DFT results

When SrSbAsO6 in P312 (+1.5% shear strain between [1-100] and [0001]) is calculated with DD-RSH-CAM, the energy at which optical absorption first reaches 10 per micrometre is 7.564 eV, the R at 589 nm is 6.651 %, the 589 nm refractive index is 1.695, the k at 589 nm is 0.000, the 193 nm refractive index is 1.883 and the k at 193 nm is 0.000.

When 1T-titanium disulfide (under uniaxial strain of +2% in the [0001] direction) is calculated with GFN1-xTB (tight binding) (remark: doubtful: it relaxed to a cell whose proportions differ from the given one's by over 8%), the DOS near EF (about ±0.2 eV) is 1.580 states/eV per atom, the average Fermi velocity is 0.495 10⁵ m/s, the energy relative to the unstrained structure is 0.847 meV atom⁻¹ and the σ (uniaxial, tension positive) is 1.204 GPa.

When Ni6PtPd in Fm-3m, #225 is calculated with AM05, the DOS near EF (about ±0.2 eV) is 1.649 states/eV per atom, the spin polarization near the Fermi level is -74.37 % and the max. atomic spin moment ms is 0.668 Bohr magnetons.

When Ni5AgP in P4/mmm is calculated with PET-OMat-S (machine-learned potential), the mean atomic volume is 12.2 A^3/atom.

We ran SCAN on Sc5As4Se in Immm, #71 (remark: doubtful: it includes the strain energy of another functional's geometry) and found that its heat of formation is -1.64 eV/atom.

When UIrGa5 in P4/mmm (+0.5% uniaxial strain along [100]) is calculated with DFT (PBEsol), the DOS near EF (about ±0.2 eV) is 0.585 states/eV per atom, the energy relative to the unstrained structure is 0.280 meV atom⁻¹ and the σ (uniaxial, tension positive) is 1.058 GPa.

We ran r2SCAN meta-GGA on ordered Ge0.4Si0.6 in Imma, #74 (-2% biaxial strain parallel to (010)) and found that its longest Si bond length in the first coordination shell is 2.387 Å and its strain perpendicular to the (010) plane is 0.989 %.

We ran DFT (PBEsol) on Mg3Zn3S4Se2 in P3m1, #156 and found that its mean atomic volume is 22.0 A^3/atom.

We ran DFT (PBEsol) on Cs3CuGe4 in Pmmn and found that its hole eff. mass (directional harmonic avg.) is 0.430 m_e, its arithmetic mean of the Voigt and Reuss shear moduli is 9.68 GPa, its E_VRH is 24.69 GPa, its Poisson's ratio (Hill) is 0.276 and its longitudinal sound velocity vl (polycrystalline) is 2.611 km/s.

When ThCuNO in P4/nmm, #129 is calculated with LAK, the hole eff. mass (directional harmonic avg.) is 0.550 m_e.

When La3Ru2Ge3 in C2/m, #12 (-1% biaxial strain parallel to (010)) is calculated with HSE06 hybrid DFT, the DOS near EF (about ±0.2 eV) is 0.354 states/eV per atom, the energy relative to the unstrained structure is 2.205 meV atom⁻¹ and the mean in-plane stress σ∥ (positive = tensile) is -1.461 GPa.

We ran DFT (PBEsol) on Bi3RuAl2O9 in P-3m1, #164 and found that its mean atomic volume is 11.2 A^3/atom.

We ran SevenNet-l3i5+D3(BJ) (machine-learned potential) on KAlTe2 in Cccm, #66 (remark: without LO-TO splitting) and found that its top zone-centre optical mode is 339 cm-1.

When MgMnIrPt in F-43m, #216 is calculated with DFT-LDA (remark: not the ground state), the mean atomic volume is 13.8 A^3/atom.

When Eu4PdCuZn2 in P-6m2 is calculated with rVV10, the mean atomic volume is 28.7 A^3/atom.

When Na2H16SO12 in P-1, #2 (+1.5% biaxial strain parallel to (001)) is calculated with DD-RSH-CAM, the computed minimum direct energy gap is 10.63 eV.

When Au2In2Sb in P-3m1 (+2% biaxial strain in the (0001) plane) is calculated with PBEsol+D3, the DOS near EF (about ±0.2 eV) is 0.415 states/eV per atom.

We ran rMS-RPBEl on La4Pd3Rh in P-1 (+2% biaxial strain in the (001) plane) and found that its DOS near EF (about ±0.4 eV) is 0.693 states/eV per atom.

We ran B3PW91 on Cd2Hg2ZnTe5 in I-4m2, #119 and found that its computed minimum direct energy gap is 1.101 eV.

When Sc4CSeS2 in Cmme, #67 is calculated with PET-OMAD-S (machine-learned potential), the arithmetic mean of the Voigt and Reuss shear moduli is 65.97 GPa, the E_VRH is 163.7 GPa, the maximum zone-centre phonon frequency ω_max of the modelled cell is 528.8 cm-1, the energy relative to the ordered I4/mmm structure is 14.07 meV atom⁻¹, the Poisson's ratio (Hill) is 0.240 and the longitudinal sound velocity vl (polycrystalline) is 6.812 km/s.

We ran r2SCAN meta-GGA on V3CuN in Pm-3m, #221 and found that its crystallographic density Dx is 6.583 g/cm3, its average nearest-neighbor distance is 2.097 Å, its length of lattice vector a is 3.873 Å and its average of the 2 shortest interatomic distances from the V site is 1.937 Å.

We ran DFT (PBEsol) on CrPd in P4/mmm and found that its DOS near EF (about ±0.4 eV) is 1.192 states/eV per atom, its arithmetic mean of the Voigt and Reuss shear moduli is 95.93 GPa, its E_VRH is 235.6 GPa, its maximum zone-centre phonon frequency ω_max of the modelled cell is 275.6 cm-1, its max. atomic spin moment ms is 2.196 Bohr magnetons and its magnetocrystalline anisotropy energy (positive for an easy axis) is 0.040 meV atom⁻¹.

We ran DFT (PBEsol) on K2PtI3Br in Amm2, #38 (remark: doubtful) and found that its hole eff. mass (directional harmonic avg.) is 2.176 m_e.

We ran HSE06 hybrid DFT on BaRu2SiP in I4mm, #107 (under uniaxial strain of -3% in the [001] direction) and found that its mean atomic volume is 19.4 A^3/atom.

We ran DFT (PBEsol) on NbMoRu2Co2 in Cm (-0.5% biaxial strain in the (001) plane) and found that its DOS near EF (about ±0.4 eV) is 1.052 states/eV per atom, its energy relative to the unstrained structure is 1.079 meV atom⁻¹ and its mean in-plane stress σ∥ (positive = tensile) is -2.453 GPa.

When Sb4Al3PAs6 in R3m is calculated with r2SCAN meta-GGA, the DOS near EF (about ±0.4 eV) is 0.112 states/eV per atom.

Experimentally, unstrained NaMnO2 (C2/m) has a volume of 10.70 Å³/atom (diffraction). We ran PET-OMat-S (machine-learned potential) on sodium manganese dioxide in P2/c, #13 (under uniaxial strain of -1.5% in the [001] direction) and found that its mean atomic volume is 11.3 A^3/atom.

When PbHfS3 in R3c, #161 (-2.4% biaxial strain parallel to (0001), zero out-of-plane strain) is calculated with GLLB-SC, the hole eff. mass (directional harmonic avg.) is 0.694 m_e.

When RbSc2TlSe4 in P-6m2, #187 (using the RbY2TlSe4 cell parameters) is calculated with rSCAN, the me* is 1.12 m_e.

When unstrained Pt0.5Ni0.5 (alloy, disordered fcc, Fm-3m) is measured, the band gap is 0 eV (a metal, no gap). We ran r2SCAN+SOC on L10 NiPt in P4/mmm (+3% shear strain between [001] and [100]) and found that its computed bandgap energy is 0.00 eV.

When C3H3BrN2S3 in P21/m, #11 (-1.5% biaxial strain parallel to (001)) is calculated with r2SCAN+D3(BJ) (remark: doubtful), the me* is 3.56 m_e.

We ran HSE06 hybrid DFT on Au4Li3 in Immm, #71 and found that its DOS near EF (about ±0.2 eV) is 0.210 states/eV per atom.